First-principles data

Crystal; Space group; System; Theory; Mean atomic volume [Å3/atom]; experimental value
titanium arsenide; P4/nmm; -; MS1; 17; -
ordered CdS₀.₇₅Se₀.₁₂₅Te₀.₁₂₅; R3m; +2% uniaxial deformation along [0001]; Stillinger-Weber (force field); 26; -
LaYO2; R-3m; at 1.5 GPa; r²SCAN; 21; -
potassium hexafluororuthenate(V); R3̄; -; SevenNet-l3i5 (machine-learned potential); 20; -
SrAg₃Ga₂; P6/mmm; -; MS1; 21; -
BaLuTe₂; P4/mmm; -; GGA-PBEsol; 33; -
Cu₂Al₃; P3̄m1; +1% uniaxial deformation along [112̄0]; EAM (force field); 14; -
ordered Cd₀.₂Zn₀.₈Se₀.₄Te₀.₆; R3m; -; HSE; 28; -
PdNiGe; P4/nmm; +1% uniaxial deformation along [001]; r²SCAN+rVV10; 13; -
RuCoNiAl3; P4mm; -; GGA-PBEsol; 12; -
ordered Cs₀.₂₅Rb₀.₇₅O; C2; -; DFT-LDA; 21; -
ordered Cd₀.₂₅Hg₀.₇₅Se₀.₇₅Te₀.₂₅; R3m; -; vdW-DF2; 35; -
Ca3Mg3Ge2O2; Fmm2; -; r²SCAN; 18; -
silicon phosphide; C2/m; -; optB88-vdW; 21; SiP (Cmc21): volume = 20.64 Å³/atom (293 K, diffraction)
GdPd2In; Fm-3m; +1% biaxial strain in the (001) plane; PET-OMat-S (machine-learned potential); 20; unstrained GdPd2In (Fm-3m): volume = 19.27 Å³/atom (diffraction)
Ra₂LaSbO₆; R3̄; -; GGA-PBEsol; 16; -